Calculated properties

[r2SCAN meta-GGA] α-Sn (Fd-3m), -2% uniaxial strain along [110]: density = 5.622 g/cm³, mean distance to the nearest neighbour = 2.829 Å, shortest distance from Sn to its first shell of neighbours = 2.829 Å, longest distance from Sn to its first shell of neighbours = 2.842 Å, mean transverse strain = 0.504 %; vs observed: unstrained Sn (gray tin, Fd-3m): density = 5.75 g/cm³
[r2SCAN meta-GGA] CePdSb (P63/mmc, hexagonal): volume = 24.8 Å³ per atom
[MACE-MPA-0 (machine-learned potential)] IrIn2 (C2/m, monoclinic), +4.5% biaxial strain in the (001) plane, other dimensions held: energy relative to the unstrained cell = 43.55 meV/atom, mean in-plane stress, positive in tension = 6.395 GPa
[r2SCAN+SOC] HfTaW2Si2 (Fmm2, orthorhombic): formation energy = -0.38 eV per atom
[EAM (force field)] TaMo2Pt (Ama2): volume = 16.6 Å³ per atom
[PBE0] B-V2O5 (C2/c, monoclinic): volume = 10.2 Å³ per atom; vs observed: V2O5 (Pmmn): volume = 12.65 Å³/atom (diffraction)
[DFT (PBEsol)] AgBiSTe (R3m) (remark: doubtful): static dielectric constant = 76.5
[r2SCAN meta-GGA] Ca3Zn2Ga (P4/mmm, tetragonal), -0.5% biaxial strain in the (100) plane: lattice constant c = 11.04 Å, density = 3.667 g/cm³, mean distance to the nearest neighbour = 3.149 Å, shortest distance from Ga to its first shell of neighbours = 3.158 Å, longest distance from Ga to its first shell of neighbours = 3.158 Å, strain normal to the (100) plane = 0.441 %
[r2SCAN meta-GGA] CuCNS (P63mc, hexagonal), +1% biaxial strain in the (10-10) plane: volume = 17.1 Å³ per atom; vs observed: unstrained CuCNS (Pbca): volume = 16.53 Å³/atom (diffraction)
[EAM (force field)] AuCu7 (Fm-3m, cubic): lowest optical phonon at the zone centre (negative if imaginary) = 60.54 cm⁻¹
[r2SCAN meta-GGA] BaPb3S4 (Cmmm, orthorhombic), -1.6% uniaxial strain along [010]: lowest optical phonon at the zone centre (negative if imaginary) = -69.48 cm⁻¹
[r2SCAN+D4] BaHBrCl (Pm, monoclinic), +1% biaxial strain in the (001) plane (remark: without LO-TO splitting): highest zone-center phonon = 4345 cm⁻¹